BaYCo2O5 (P4/mmm): theory against experiment

Lattice constant c
- calculated, r2SCAN: 7.347 Å
- lab: 7.499 Å (diffraction)

Lattice constant a
- calculated, r2SCAN: 3.889 Å
- lab: 3.891 Å (diffraction)

Volume
- calculated, PBE: 12.48 Å³/atom
- calculated, r2SCAN+U: 12.59 Å³/atom
- calculated, r2SCAN+U+rVV10: 12.46 Å³/atom
- lab: 12.61 Å³/atom (diffraction)

Formation energy
- calculated, r2SCAN+U+rVV10: -2.386 eV/atom
- calculated, PBE: -2.021 eV/atom
- calculated, r2SCAN+U: -2.381 eV/atom
- lab: -2044 kJ/mol, or -2.354 eV per atom (formation enthalpy, with 5.018 oxygen atoms per formula unit, at 298 K, by solution calorimetry)